Calculations on AlB3N4 (space group P-43m, cubic) with PBE yield a volume of 7.1 Å³ per atom. As measured, Ta2O5 (phase not stated) has a band gap of 4.0 eV (approximate). With HSE06@PBE, we obtain for tantalum(V) oxide (space group C2/m, monoclinic) a computed widest gap near the Fermi level of 4.960 eV and a computed gap between filled and empty levels of 4.960 eV. Experiment gives bulk PbSe (rocksalt, Fm-3m) a smallest direct gap of 0.29 eV (300 K). Calculations on a (110) slab of clausthalite (lead(II) selenide) (8.6 Å thick film) with HSE06@PBE yield a computed smallest direct gap of 1.737 eV. Calculations on a (11-20) slab of AlGa2As2Sb (space group P3m1, trigonal) (6.2 Å thick film) with r2SCAN yield a surface energy of 0.69 J/m². With PBE+D3(BJ), we obtain for a free-standing 2D crystal of PtSSe (space group P-3m1, trigonal) (3 ML) (remark: doubtful) an electron affinity of 5.14 eV. Calculations on a free-standing 2D crystal of SbGaSe2Te (space group R3m, rhombohedral) (1 layer thick) with PBE+D3(BJ) (remark: doubtful: the gap is so narrow that the bands may be crossed or inverted) yield a computed band gap of 0.11 eV. Calculations on an As-on-Sn substitution in ordered Sn0.125Si0.875 (space group P3m1, trigonal) (on 1 of 4 sublattice sites) with PBEsol yield a density of states within about 0.4 eV of the Fermi level of 0.139 states/eV per atom. With r2SCAN, we obtain for a (100) slab of LiHgTe (space group Pnma, orthorhombic) (11.8 Å thick film) (remark: doubtful: the cells may differ in a second way, such as a distortion that only some of them made, so their differences needn't come from the stated change) a work function of 4.74 eV. With PBE, we obtain for LaCsNF (space group R3m, rhombohedral) a lattice constant a of 3.856 Å and a lattice constant c of 21.50 Å. With LDA, we obtain for ordered Sc0.8Al0.1Ga0.1N (space group P-1, triclinic) (remark: doubtful: the gap is so narrow that the bands may be inverted) a hole mass (harmonic mean over directions) of 0.410 m_e. Calculations on a P-on-Ge substitution (site 8 of 13) in ordered Sn0.0625Ge0.8125Si0.125 (space group P3m1, trigonal) (on 1 of 39 sublattice sites) with r2SCAN (remark: doubtful: it includes the strain energy of another functional's geometry) yield a substitution energy of -0.05 eV. With PBE+D3(BJ), we obtain for Bi2Sb4Te9 (space group C2/m, monoclinic) a formation energy of -0.16 eV per atom. With MACE-MPA-0 (machine-learned potential), we obtain for ordered Ga0.2Al0.8 (space group C2/m, monoclinic) a lowest optical phonon at the zone centre (negative if imaginary) of 74.63 cm⁻¹. Calculations on As substituting for Se (site 1 of 3) in In3GaTeSe3 (space group P3m1) (1 in 12) with r²SCAN+D3(BJ) (remark: doubtful: the moment doesn't fit the electron count, so bands are partly filled on this k-mesh) yield a computed widest gap near the Fermi level of 0.319 eV and a computed gap between filled and empty levels of 0.000 eV. Calculations on a (10-10) slab of IrMn3 (space group P6_3/mmc, hexagonal) (13.3 Å thick film) with PET-OMat-S (machine-learned potential) yield a surface energy of 2.73 J/m². With PBEsol, we obtain for a (11-20) slab of LaLi4Rb (space group P6/mmm, hexagonal) (7.8 Å thick film) a work function of 2.71 eV. Calculations on a (010) slab of In5AlAs6 (space group Cm, monoclinic) (19.1 Å thick film) with PBE yield an electron affinity of 4.30 eV. Calculations on ScTiN2 (space group Pmmn) with SCAN yield a density of states within about 0.4 eV of the Fermi level of 0.293 states/eV per atom. In the lab, bulk MgO (Fm-3m) shows a band gap of 7.8 eV. Calculations on the (10-10) surface of wurtzite MgO (space group P63mc) (5.7 Å film) with PBE yield a computed smallest direct gap of 2.942 eV. Experiment gives undoped ZnS (6H, P63mc) a band gap of 3.84 eV. Calculations on a neutral vacant S site (site 2 of 3) in 6H-zinc(II) sulfide (36-atom supercell) with PBE yield a computed widest gap near the Fermi level of 1.840 eV and a computed gap between filled and empty levels of 1.840 eV. Calculations on TiMoCo6 (space group P-6m2) with r2SCAN yield a lattice constant a of 5.036 Å and a lattice constant c of 4.056 Å. With PBE, we obtain for the (010) surface of Ba2Si3Ge (space group Imm2) (7.1 Å film) a density of states within about 0.2 eV of the Fermi level of 0.426 states/eV per atom. Calculations on a neutral Zn vacancy (12-fold site) in Ir2Zn11 (space group I-43m) (26-atom cell, Ir-rich) with PBEsol (remark: doubtful) yield a formation energy of 0.81 eV. Calculations on a (11-20) slab of Al3As2Sb (space group P3m1, trigonal) (4.2 Å thick film) with HSE06@PBE yield a computed band gap of 2.43 eV.